Crystal  Symmetry  System  Method  Remark  Result  lab value
Sn8SSe7  Cm, no. 8  -  RPBE  -  electron effective mass 0.20 m_0  -
HfPtS4  P2/m, no. 10  -4.5% strain applied along the [001] axis  PBE+D3(BJ)  -  mean atomic volume 19.2 Å3/atom  -
Y5Al3O12  P-1, no. 2  -  MACE-MPA-0 (machine-learned potential)  -  bulk modulus B 168 GPa  -
Cu3Ag3Sn2  R3m, no. 160  -  DFT (PBE)  -  formation energy per atom 0.10 eV/atom  -
Ni3AuIn2  I4mm  -  r2SCAN meta-GGA  doubtful: it includes the strain energy of another functional's geometry  formation energy per atom -0.04 eV/atom  -
ScAlB2N4  Pm, no. 6  keeping the GaAlB2N4 lattice  DFT (PBE)  without LO-TO splitting  highest optical phonon frequency at Γ 1126 cm⁻¹  -
zinc-blende InSb  F-43m  -  DFT (PBEsol)  -  mean atomic volume 34.6 Å3/atom  volume = 33.85 Å³/atom (diffraction)
SnSSe  P3m1, no. 156  biaxially strained by +2.4% in the (0001) plane  rev-vdW-DF2  -  strain energy 9.842 meV/atom; ⟨σ∥⟩ (tension positive) 2.592 GPa  -
Na2YSe2F  Cmmm, no. 65  -  SevenNet-0 (machine-learned potential)  -  polycrystalline shear modulus in the Voigt-Reuss-Hill approximation 23.70 GPa; Young's modulus (Voigt–Reuss–Hill average) 61.30 GPa; ν (Hill average) 0.293; longitudinal acoustic velocity (polycrystalline average) 4.774 km/s; polycrystalline shear wave velocity 2.582 km/s; ΘD (elastic) 296.3 K  -
La2Ir2I  P63/mmc, no. 194  -  r²SCAN+rVV10  -  density of states within about 0.2 eV of the Fermi energy 0.664 states/eV per atom  -
BaSrHf2O6  R3m  -  DFT (PBE)  -  electron effective mass 0.47 m_0  -
TiTe2  -  sheet  DFT (PBE)  -  electron work function 4.83 eV  -
PdMg  P4/mmm, no. 123  -  r2SCAN meta-GGA  -  density of states within about 0.2 eV of the Fermi energy 0.283 states/eV per atom; ⟨vF⟩ 8.439 10⁵ m/s  -
In4AlSb5  R3m, no. 160  -  PET-OMAD-S (machine-learned potential)  -  mean atomic volume 33.5 Å3/atom  -
Zr3GeO8  P-4m2  -  DFT (PBEsol)  -  mean atomic volume 10.9 Å3/atom  Zr3GeO8 (I-42m): volume = 10.91 Å³/atom (diffraction)
LuFe2  Fd-3m, no. 227  -  DFT (PBEsol)  -  density of states within about 0.2 eV of the Fermi energy 0.866 states/eV per atom; spin polarisation near the Fermi level 21.54 %; highest spin moment of any atom 1.653 Bohr magnetons  ordered moment = 1.69 μB (polycrystal, for Fe, 4.2 K, 57Fe spin-echo NMR)
Bi3AlO6  R3, no. 146  -  DFT (PBEsol)  -  theoretical minimum direct energy gap 2.328 eV  -
GdPtHgCd  F-43m, no. 216  -  DFT (PBE)  -  theoretical E_gap 0.00 eV  -
Zn3S2Se  P63mc  -  DFT (PBEsol)  -  theoretical minimum direct energy gap 1.557 eV  -
W4SeTe7  Pm  +4.5% biaxial strain in the (001) plane  DFT-LDA  -  density of states within about 0.4 eV of the Fermi energy 0.366 states/eV per atom  -
MnP-type NiGe  -  under +1.12% shear between [001] and [010]  DFT (PBE)  doubtful: the k-mesh, or the interpolation on it, may be too coarse  density of states within about 0.2 eV of the Fermi energy 0.303 states/eV per atom  -
MgCd2HgS4  Cm  -  DFT (PBEsol)  -  crystallographic density Dx 4.923 g/cc; average nearest-neighbour interatomic distance 2.487 angstrom; unit-cell parameter a 13.61 angstrom; b-axis length 4.116 angstrom; c 7.070 angstrom; conventional-cell β 100.2 deg  -
Sn5SSe4  R-3m, no. 166  -  DFT (PBE)  -  mean atomic volume 27.6 Å3/atom  -
BAlSb2  P-4m2, no. 115  +1.2% strain applied along the [110] axis  MACE-MPA-0 (machine-learned potential)  -  mean atomic volume 23.8 Å3/atom  -